Calculated properties

Within optB88-vdW, hexagonal InScSe$_2$ [P6$_3$/mmc, no. 194] is found to have a calculated direct band gap of 0.912 eV.
B3NP2 [Imm2] was studied in HSE06 hybrid DFT, where its calculated direct band gap equals 1.855 eV.
Within DFT (PBEsol), CsZnAs [C2/m] (at 1 GPa) is found to have a calculated direct band gap of 1.052 eV.
Within WC, trigonal K$_5$RbP$_2$ [P3m1, no. 156] is found to have a calculated direct band gap of 0.293 eV.
tetragonal Al$_4$SbAsBi$_2$ [I$\bar{4}$, no. 82] was studied in WC, where its calculated direct band gap equals 0.481 eV.
Experimentally, Sn3SSe5 (alloy, P-3m1) has an optical gap of 1.41 eV (300 K, piezoreflectance). rhombohedral Sn$_3$SSe$_5$ [R3, no. 146] was studied in RS-DDH, where its calculated direct band gap equals 1.587 eV.
InAl2N3 [P-3m1] was studied in HSE12, where its calculated direct band gap equals 4.641 eV.
Within AM05, rhombohedral Zn$_7$S$_2$Se$_3$Te$_2$ [R3m, no. 160] is found to have a calculated direct band gap of 0.534 eV.
rhombohedral HfBaSe$_3$ [R$\bar{3}$c, no. 167] (on the lattice of BaHfS3) was studied in r2SCAN meta-GGA, where its calculated direct band gap equals 0.852 eV.
Within DD-RSH-CAM, orthorhombic MgGeAs$_2$ [Pna2$_1$, no. 33] is found to have a calculated direct band gap of 1.669 eV.
tetragonal ReK$_2$RbO$_4$ [I$\bar{4}$, no. 82] was studied in HSE06 hybrid DFT, where its calculated direct band gap equals 3.464 eV.
trigonal AsSeCl [P3m1, no. 156] (+3% biaxial strain in the (0001) plane, other dimensions held) was studied in rVV10, where its calculated direct band gap equals 0.963 eV.
Within r2SCANh, rhombohedral PbGa$_2$Br$_6$ [R3, no. 146] (-3% biaxial strain in the (0001) plane) is found to have a calculated direct band gap of 3.646 eV.
orthorhombic Ge$_3$SiO$_8$ [Immm, no. 71] was studied in B3LYP+SOC, where its calculated direct band gap equals 4.709 eV.
Within GW (G0W0@PBEsol), rhombohedral MgCN$_2$ [R$\bar{3}$m, no. 166] (+1% biaxial strain in the (0001) plane) is found to have a calculated direct band gap of 6.478 eV.
LiSb3O4Br2 [Amm2] was studied in HSE06 hybrid DFT, where its calculated direct band gap equals 3.500 eV.
In5Ga2P5As2 [R3m] (at 2 GPa) was studied in r2SCAN meta-GGA, where its calculated direct band gap equals 0.632 eV.
Within rev-vdW-DF2, Zn6S5Se [R3m] is found to have a calculated direct band gap of 1.449 eV.
Within HISS, CuAgAl2Se2Te2 [P1] is found to have a calculated direct band gap of 2.631 eV.
tetragonal GaYN$_2$ [I$\bar{4}$2d, no. 122] was studied in HSE06 hybrid DFT, where its calculated direct band gap equals 3.611 eV.
Within HISS, monoclinic SnBa$_4$SiS$_8$ [Pm, no. 6] is found to have a calculated direct band gap of 3.968 eV.
Within HSE06 hybrid DFT, monoclinic AlLuK$_2$O$_4$ [P2/m, no. 10] is found to have a calculated direct band gap of 4.929 eV.
orthorhombic Al$_5$P$_2$As$_2$Sb [Imm2, no. 44] (at 2 GPa) was studied in MS-PBEl, where its calculated direct band gap equals 1.269 eV.
Be2ZnSSe2 [Cmc21] was studied in GW (G0W0@r2SCAN), where its calculated direct band gap equals 4.822 eV.
cubic SrBaGe$_2$O$_6$ [Fm$\bar{3}$m, no. 225] was studied in HSE06 hybrid DFT, where its calculated direct band gap equals 1.514 eV.
Within HSE06 hybrid DFT, orthorhombic Pb$_4$S$_3$Se [Pmmn, no. 59] is found to have a calculated direct band gap of 1.823 eV.
TiSn3C4 [R3m] was studied in r2SCAN meta-GGA, where its calculated direct band gap equals 1.894 eV.
Within HSE06 hybrid DFT, monoclinic Al$_2$Sr$_3$As$_4$ [C2/c, no. 15] (+1.5% biaxial strain in the (100) plane, other dimensions held) is found to have a calculated direct band gap of 1.847 eV.
Within HSE06 hybrid DFT, triclinic BiLi$_2$RbBr$_3$Cl$_3$ [P1, no. 1] (-1% biaxial strain in the (100) plane) is found to have a calculated direct band gap of 4.563 eV.
Within HSE06 hybrid DFT, B5N3PAs [Imm2] (at 2 GPa) is found to have a calculated direct band gap of 1.279 eV.
tetragonal Ca$_2$RbCsAs$_2$ [P4mm, no. 99] (on the lattice of CsRbCa2P2) was studied in r2SCAN meta-GGA, where its calculated direct band gap equals 2.184 eV.
tetragonal Cd$_2$AgTlF$_4$Cl$_2$ [I4mm, no. 107] (at 1 GPa) was studied in RS-DDH+SOC, where its calculated direct band gap equals 5.621 eV.